Computed values

mTASK gives Ta substituting for Te in Ag2TeSe4 (Pbam) (1 in 4) a density of states within about 0.4 eV of the Fermi level of 0.435 states/eV per atom.

r2SCAN gives a Cd_Al center (next to 6 Al and 8 Ni) in PtNi₂CuAl₄ (#99) (1 of 16 replaced) a density of states within about 0.4 eV of the Fermi level of 0.341 states/eV per atom.

LDA gives CaRu₂BSn₂ (#123) a density of states within about 0.4 eV of the Fermi level of 0.360 states/eV per atom.

HSE06 gives Ag4CuIn (Cm) a density of states within about 0.4 eV of the Fermi level of 0.233 states/eV per atom.

r2SCAN predicts that Y substituting for U in UIr2 (Fd-3m) (1 in 8) has a density of states within about 0.4 eV of the Fermi level of 1.143 states/eV per atom, a spin polarisation near the Fermi level of 31.90 % and a largest spin moment on one atom of 2.121 μB.

PBEsol gives a V_Ga× center (next to 2 N and 2 P) in Ga₃N₂P (#119) (30 atoms/cell) a density of states within about 0.4 eV of the Fermi level of 0.129 states/eV per atom.

PBEsol predicts that Zr substituting for Lu in Lu4NiGa12 (Im-3m) (1 in 8) has a density of states within about 0.4 eV of the Fermi level of 0.283 states/eV per atom.

SOGGA predicts that Ni₃Co₄Al (#123) has a density of states within about 0.4 eV of the Fermi level of 1.157 states/eV per atom, a spin polarisation near the Fermi level of -61.18 % and a largest spin moment on one atom of 1.538 μB.

LDA (VWN) predicts that a Vac_Cu× center in V₃PdCu (#107) (25 atoms/cell) has a density of states within about 0.4 eV of the Fermi level of 0.967 states/eV per atom.

HSE06 predicts that a Mn_Sc center in Sc₃PtGa₂Al₃ (#189) (1 of 9 replaced) has a density of states within about 0.4 eV of the Fermi level of 0.193 states/eV per atom, a spin polarisation near the Fermi level of 7.92 %, a net spin moment of the cell of 4.715 μB and a largest spin moment on one atom of 4.474 μB.

HSE12s predicts that an As_Sb center (next to 4 Ca and 8 Sb) in CaSb₂ (#70) (1 of 16 replaced) (remark: doubtful) has a density of states within about 0.4 eV of the Fermi level of 0.241 states/eV per atom.

PBEsol+U predicts that MgV₂O₄ (#141) has a density of states within about 0.4 eV of the Fermi level of 0.413 states/eV per atom and a largest spin moment on one atom of 1.815 μB. When it is measured, the ordered moment is 0.7 μB (for V, neutron diffraction).